First-principles data

DFT-LDA run on CrCl3 (space group P3212), neutral Cr vacancy (site 2 of 2), 24-atom cell, Cl-rich (remark: doubtful: it includes the strain energy of another functional's geometry) finished: formation energy = 0.35 eV
DFT-LDA run on α-Fe2O3 (space group R-3c), (0001) surface, 8.8 Å film (remark: doubtful) finished: work function = 3.99 eV [experimental value: work function = 5.4 eV (α, single crystal, (0001) face, polished and annealed)]
GGA-PBE run on MgZn3O4 (space group Pm-3m) finished: volume = 10.0 Å³ per atom
PBEsol+D3(BJ) run on cubic ordered HgTe0.25S0.75 (space group No. 215) finished: shear modulus (Hill average) = 11.58 GPa, Young's modulus (Hill average) = 32.62 GPa, highest zone-centre vibration of the computed cell = 262.2 cm⁻¹, energy of mixing from HgTe and HgS in the F-43m structure = 22.98 meV/atom, Poisson's ratio (Hill average) = 0.409, longitudinal speed of sound in a polycrystal = 3.068 km/s
GGA-PBE run on tetragonal Ti5SiN8 (space group No. 82), Al atom occupying a Ti lattice site (site 1 of 2), 1 in every 10 substituted (remark: doubtful: the moment doesn't fit the electron count, so bands are partly filled on this k-mesh) finished: net spin moment of the cell = 0.637 μB, largest spin moment on one atom = 0.036 μB
r2SCAN meta-GGA run on orthorhombic PdNiSi2 (space group No. 31) finished: density of states within about 0.2 eV of the Fermi level = 0.249 states/eV per atom
HSE06@PBE run on zirconium dioxide, slab model of the (100) surface, ~10 Å thick, outermost O replaced by S finished: calculated smallest direct gap = 3.112 eV
GGA-PBEsol run on ε-Cu3Sn (space group No. 59), (100) surface plane, 4.3 Å slab finished: mean distance to the nearest neighbour = 2.584 Å, distance between the film's outermost nuclei = 2.640 Å, shortest distance between two atoms = 2.521 Å
PBEsol+D3(BJ) run on wurtzite cadmium sulphide, (11-20) surface plane, 6.2 Å slab finished: electron affinity = 3.73 eV [experimental value: CdS (P63mc): electron affinity = 4.5 eV (approximate value)]
GGA-PBE run on cubic manganese (space group No. 225) (remark: doubtful) finished: lattice constant a = 3.509 Å
PET-OMat-S (machine-learned potential) run on orthorhombic GeSi2 (space group No. 44), neutral Ge-on-Si antisite (next to 4 Si), supercell of 30 atoms, under silicon-rich conditions finished: formation energy = 0.00 eV
GGA-PBE run on Ag2CuAl2 (space group C2/m) finished: bulk modulus = 100 GPa
LAK run on chalcopyrite silver indium selenide (space group No. 122), (110) surface plane, 8.8 Å slab finished: ionization potential = 5.90 eV
GGA-PBE run on wurtzite cadmium telluride (space group No. 186), (11-20) surface plane, 4.7 Å slab finished: electron affinity = 3.38 eV [experimental value: CdTe (F-43m): electron affinity = 4.28 eV]
PET-OMat-S (machine-learned potential) run on TlSe-type thallium indium ditelluride (space group No. 140), (101) surface plane, 5.4 Å slab finished: surface energy = 0.09 J/m²
r2SCAN meta-GGA run on monoclinic lithium carbonate, (001) surface plane, 5.6 Å slab finished: ionization potential = 6.39 eV